{"compound": "Pt4VNb3O13", "space_group": "R3m", "method": "PBE+U", "volume [Å³ per atom]": 14}
{"compound": "HfWO₅", "space_group": "Pmn2₁", "system": "at 4 GPa", "method": "HSE06@PBE", "theoretical smallest direct gap [eV]": 2.520}
{"compound": "Hf₂ZrSnO₈", "space_group": "P1", "system": "+2.4% uniaxial strain along [001], other dimensions held", "method": "vdW-DF-C09", "theoretical band gap [eV]": 3.2}
{"compound": "Na₃OCl", "space_group": "Pm3̄m", "system": "+1% biaxial strain in the (001) plane", "method": "DFT-r2SCAN", "volume [Å³ per atom]": 18, "measured": "unstrained Na3OCl (Pm-3m): volume = 18.18 Å³/atom (diffraction)"}
{"compound": "HfV₂N₃", "space_group": "I4/mmm", "method": "WC", "remark": "doubtful: it includes the strain energy of another functional's geometry", "energy of formation [eV per atom]": -1.3}
{"compound": "Cd5S4Se", "space_group": "Cm", "system": "+2% biaxial strain in the (010) plane", "method": "GLLB-SC", "theoretical smallest direct gap [eV]": 1.769}
{"compound": "BaSrZr₂O₆", "space_group": "P4/mmm", "system": "at 4.5 GPa", "method": "TPSS", "mean electron mass [electron masses]": 0.49}
{"compound": "WTiCN", "space_group": "P3̄m1", "system": "+1.5% biaxial strain in the (0001) plane", "method": "DFT-PBE", "remark": "doubtful: it includes the strain energy of another functional's geometry", "energy relative to the unstrained cell [meV/atom]": -2.545}
{"compound": "Ta₂TiC₃", "space_group": "C2/m", "system": "-1.5% uniaxial strain along [100]", "method": "DFT-PBEsol", "lattice constant a [Å]": 13.36, "lattice constant b [Å]": 3.120, "lattice constant c [Å]": 6.229, "density [g/cm³]": 11.70, "mean distance to the nearest neighbour [Å]": 2.155, "shortest distance from C to its first shell of neighbours [Å]": 2.132}
{"compound": "MgCd₂BeTe₄", "space_group": "Cm", "method": "DFT-PBE", "hole mass (harmonic mean over directions) [m_e]": 0.257}
{"compound": "Pb₂HfTiO₆", "space_group": "P4mm", "method": "PBEsol+U", "remark": "doubtful", "mean electron mass [electron masses]": 0.89}
{"compound": "theta-aluminum oxide", "system": "+1.12% shear strain between [001] and [010]", "method": "MACE-MPA-0 (machine-learned potential)", "energy relative to the unstrained cell [meV/atom]": 0.248, "shear stress [GPa]": 0.731}
{"compound": "ordered Sn₀.₁₂₅Ge₀.₈₇₅Se", "space_group": "Cm", "system": "+1.6% biaxial strain in the (001) plane", "method": "r2SCAN+rVV10", "longest distance from Se to its first shell of neighbours [Å]": 2.768, "strain normal to the (001) plane [%]": -0.754}
{"compound": "Ag₃Ni₃Sn₂", "space_group": "P4mm", "method": "revPBE", "density of states within about 0.2 eV of the Fermi level [states/eV per atom]": 0.620}
{"compound": "BeCo2O4", "space_group": "Fd-3m", "method": "PBE+U", "largest spin moment on one atom [μB]": 0.000}
{"compound": "Pb₃ZrTi₂O₉", "space_group": "Cmmm", "system": "at 2.5 GPa", "method": "DFT-r2SCAN", "lattice constant a [Å]": 5.649, "lattice constant b [Å]": 16.93, "lattice constant c [Å]": 4.015, "density [g/cm³]": 8.240, "mean distance to the nearest neighbour [Å]": 2.085, "shortest distance from Pb to its first shell of neighbours [Å]": 2.516}